First-principles data

In the lab, PbVO2(SeO3)F (Pbca) shows a volume of 14.46 Å³/atom (293 K, diffraction). r²SCAN predicts that PbVO2(SeO3)F (space group Pbca) has an average volume per atom of 14.5 Å³/atom.
PBE+D3 gives EuCdGeS4 (space group Ama2) a length of lattice vector a of 10.067 Å, a cell length b of 9.976 Å and a lattice constant c of 6.442 Å.
In the lab, ZnBaOS (Cmcm) shows a = 3.962, b = 12.854, c = 6.117 Å (240 K, diffraction, on the paper's own axes). B3LYP gives ZnBaOS (space group Cmcm, no. 63) a length of lattice vector a of 4.009 Å, a cell length b of 13.177 Å and a lattice constant c of 6.213 Å.
r2SCAN+D4 gives dimorphite (As₄S₃) (space group Pnma, no. 62) a polycrystalline shear modulus G of 5.42 GPa, a polycrystalline Young's modulus E of 13.8 GPa, a polycrystalline Poisson's ratio ν of 0.271, a single-crystal elastic constant C11 of 17.5 GPa, a single-crystal elastic constant C12 of 7.2 GPa and a single-crystal elastic constant C13 of 6.7 GPa.
As measured, CaAl2Si2O7(OH)2·H2O (Cmcm) has a = 5.85, b = 8.79, c = 13.122 Å (295 K, diffraction, on the paper's own axes). AM05 predicts that lawsonite (CaAl₂Si₂O₇(OH)₂·H₂O) (space group Cmcm, no. 63) has a length of lattice vector a of 5.843 Å, a cell length b of 8.858 Å and a lattice constant c of 13.140 Å.
MS2 gives Cs3Nb2AsSe11 (space group Cc) a calculated lowest direct bandgap of 1.58 eV.
B3LYP predicts that Gd(NO3)(OH)2 (space group P21) has a spin moment at the Gd site of 6.89 μ_B.
Experimentally, TiFe (Pm-3m) has a Debye temperature of 529 K (CsCl type, Mossbauer lattice temperature from 78-295 K slope, bare Fe atom mass assumed, 57Fe Mossbauer recoil-free fraction). BEEF-vdW gives TiFe (space group Pm-3m) a longitudinal wave velocity vl of 6.98 km/s, a shear-wave speed of 3.88 km/s and a T_Debye of 544 K.
r²SCAN predicts that Sr3Cu2Sc2O5S2 (space group I4/mmm) has an enthalpy of formation of -2.65 eV/atom.
Experiment gives LuN (Fm-3m) a = 4.76 Å (NaCl type). PBEsol gives rocksalt LuN a length of lattice vector a of 4.711 Å.
G₀W₀@PBE gives HgBa₂S₅ (space group Pnma, no. 62) (cell and ions relaxed in r2SCAN+rVV10) a calculated bandgap energy of 3.02 eV.
Experimentally, ZrB12 (Fm-3m) has a C44 of 265 GPa (low-temperature measurement). PBE predicts that ZrB₁₂ (space group Fm3̄m, no. 225) has a single-crystal elastic constant C33 of 435 GPa, a single-crystal elastic constant C44 of 253 GPa and a single-crystal elastic constant C66 of 253 GPa.
HSE06 predicts that rhombohedral CsGeCl₃ (space group R3m, no. 160) has a calculated lowest direct bandgap of 3.13 eV.
OFR2 predicts that B2 RhAl (space group Pm-3m) has an average volume per atom of 13.1 Å³/atom.
Measurements on AgAuTe4 (P2/c) find b = 4.478 Å (X-ray structure refinement, on the paper's own axes). r2SCAN+D3 gives AgAuTe4 (space group P2/c) a length of lattice vector a of 8.932 Å, a cell length b of 4.512 Å, a lattice constant c of 10.193 Å and a β of 124.05 deg.
Experimentally, HfN (Fm-3m) has a formation enthalpy of -369.2 kJ/mol (298.15 K). PBE gives rock-salt HfN (space group Fm-3m) an enthalpy of formation of -1.66 eV/atom.